{"formula": "ZrSiO₄ (zirconium orthosilicate)", "sg": "I4₁/amd", "case": "biaxially strained by -1% in the (110) plane", "xc": "r²SCAN", "remark": "without LO-TO splitting", "highest optical phonon frequency at Γ [cm⁻¹]": 1028, "lab value": "unstrained ZrSiO4 (zircon, tetragonal, I41/amd): highest zone-centre phonon = 1008 cm⁻¹ (Raman spectroscopy)"}
{"formula": "InAl2P2Sb", "sg": "Cm", "case": "+1.2% uniaxial strain along [100]", "xc": "SOGGA11-X", "computed minimum vertical band gap [eV]": 3.411}
{"formula": "SnGaPt₁₀", "sg": "P-1", "xc": "HSE", "DOS near EF (about ±0.4 eV) [states/eV per atom]": 0.557, "Pt₅Sn–Pt₅Ga mixing energy (C2/m endmembers as reference) [meV per atom]": 2.803}
{"formula": "MgSeO₄ (magnesium selenate)", "sg": "I-4", "case": "biaxially strained by +1.5% in the (001) plane", "xc": "PBE0+SOC", "computed electronic band gap [eV]": 7.1}
{"formula": "GaIn₅AsPSb₄", "sg": "Cm", "case": "uniaxial strain ∥ [100]: +1%", "xc": "PET-MAD-S 1.6 (machine-learned potential)", "lowest zone-center optical phonon frequency (negative if imaginary) [cm⁻¹]": 37.40}
{"formula": "Zn₅MgS₂Te₄", "sg": "Cm", "xc": "HSE", "highest Γ-point phonon frequency of the simulation cell [cm⁻¹]": 309.8, "Zn₃STe₂–Mg₃STe₂ mixing energy (Imm2 endmembers as reference) [meV per atom]": -8.654}
{"formula": "RuCoNiAl3", "sg": "P4mm", "xc": "r²SCAN", "DOS near EF (about ±0.2 eV) [states/eV per atom]": 0.346, "intraband plasma frequency ωp (isotropic average) [eV]": 4.138, "Drude plasma frequency for light polarized in the basal plane [eV]": 4.421, "ρ × λ (directional average) [10⁻¹⁶ Ω m²]": 15.94, "in-plane ρλ product [10⁻¹⁶ Ω m²]": 13.24, "bulk resistivity × MFP, c direction [10⁻¹⁶ Ω m²]": 26.86}
{"formula": "Na2GeBrCl3", "sg": "Amm2", "xc": "RPA@r2SCAN", "E_f [eV/atom]": -1.5}